Ti5P3 in P6_3/mcm | GGA-PBEsol | calculated density 4.91 g/cm3 | energy above the convex hull of competing phases 16 meV per atom | N(E_F) 1.14 per eV per atom [observed: density 4.82 g/cm³ (X-ray)]
Sr2PbV2O8 in R3m, (10-11) face | r2SCAN+U | surface energy 1.0 J/m²
Os2BeGa in Fm-3m, ISPIN = 1 | r²SCAN | B_0 267 GPa
thallium hexachlorostannate (Tl2SnCl6) in Fm-3m | HSE06+D3 | net magnetic moment μ 0.0 μB per atom
SrCu2Si2 in I4/mmm, (102) face | r²SCAN | vacuum work function 3.2 eV
Mg3O2(OH)2 in P-3m1 | HSE | calculated energy band gap 6.0 eV
Ge2ON2 in Cmc2_1, V_N^× | r²SCAN | net magnetic moment of the vacancy supercell relative to the pristine supercell 1 μB
Lu2CoAl4Si2 in I4/mmm, (001) face | r²SCAN | adsorption energy of intact H2 (r²SCAN) -0.19 eV
ZrP2 in Pnma | r²SCAN | modulus of elasticity in shear 85 GPa | elastic modulus 210 GPa
K2HgSnS4 in I-42m | the study of doping limits (r2SCAN+rVV10, against HSE06's band edges) | CBM energy minus n-type Fermi-level pinning energy 0.59 eV
L12 VPd3 | r²SCAN | formation energy per atom -0.3 eV per atom
InGa7Sb8 in F-43m, Mg_Ga | a hydrogen-like model (on r2SCAN+rVV10's band mass) (remark: a hydrogen-like estimate) | acceptor ionization energy 0.02 eV | depth ΔE of the deepest defect level from the closer of E_c and E_v 0.02 eV
ThSnGe in Cmcm | r2SCAN+rVV10 | calculated density 9.19 g/cm3 | energy above the convex hull of competing phases -30 meV per atom | E_coh per atom 5.31 eV per atom | N(E_F) 0.32 per eV per atom
CaBi16Ni7O48 in C2/m | r2SCAN+U | modulus of elasticity in shear 64 GPa | elastic modulus 168 GPa
Li2BaTe2 in I4/mmm, (116) face | r²SCAN | surface energy 0.4 J/m²
V2O3(SeO4)2 in C2/c | r²SCAN | calculated density 3.70 g/cm3 | energy above the convex hull of competing phases 28 meV per atom | E_coh per atom 4.47 eV per atom
Ti2NbSi in P4_2/n, (310) face | r²SCAN | surface energy 2.4 J/m²
NH4BAsO4F in Cc | r2SCAN+rVV10 | calculated density 2.80 g/cm3 | energy above the convex hull of competing phases 27 meV per atom | E_coh per atom 4.40 eV per atom
monoclinic Ba2BiTaO6 | r²SCAN | formation energy per atom -2.8 eV per atom
Mg3TeSe2 in Cc, Mn_Mg | the study of a defect in HSE06 (with r2SCAN+rVV10's lattice and size correction) | donor level below the CBM (HSE06) 3.18 eV | HSE06 energy separation between the deepest defect level and the nearest band edge 0.07 eV
Nb3Sb in Pm-3n, (310) surface | r²SCAN | vacuum work function 3.9 eV
Hf4AuC2N in R-3m | r²SCAN | B_0 209 GPa
Tc3Pd in P63/mmc | r²SCAN | calculated density 11.64 g/cm3 | energy above the convex hull of competing phases -47 meV per atom | E_coh per atom 5.81 eV per atom | N(E_F) 0.39 per eV per atom
zirconium(II) chloride (ZrCl2) in P6_3/mmc | r2SCAN+rVV10 | calculated density 4.19 g/cm3 | energy above the convex hull of competing phases -102 meV per atom | E_coh per atom 4.91 eV per atom
InSn3Sb in P21/m | r2SCAN+rVV10 | V/N 28 Å³/atom
YAg2Al3 in P6/mmm | r²SCAN | modulus of elasticity in shear 62 GPa | elastic modulus 154 GPa
PZN (Pb3ZnNb2O9) in Cm | DD-r2SCANH with spin-orbit coupling | calculated energy band gap 3.9 eV
alpha-manganese monoarsenide | r²SCAN | net magnetic moment μ 1.8 μB per atom [observed: saturation moment per atom 1.7 μB (hexagonal NiAs-type, single crystal, 0 K, magnetization)]
Zr2Co2Zn in Immm, (112) face | r²SCAN | vacuum work function 4.0 eV
defect chalcopyrite cadmium indium telluride in I-4, (110) face | r²SCAN (remark: on (110), next to In and Te) | DFT-r2SCAN energy of side-by-side H2 dissociation products 1.13 eV
spinel magnesium orthogermanate | r2SCAN+rVV10 | calculated density 4.42 g/cm3 | energy above the convex hull of competing phases -20 meV per atom | E_coh per atom 5.34 eV per atom [observed: density 4.389 g/cm³ (spinel, single crystal, 298 K)]
La6Ir2Cu in P-31m | r²SCAN | calculated energy band gap 0.0 eV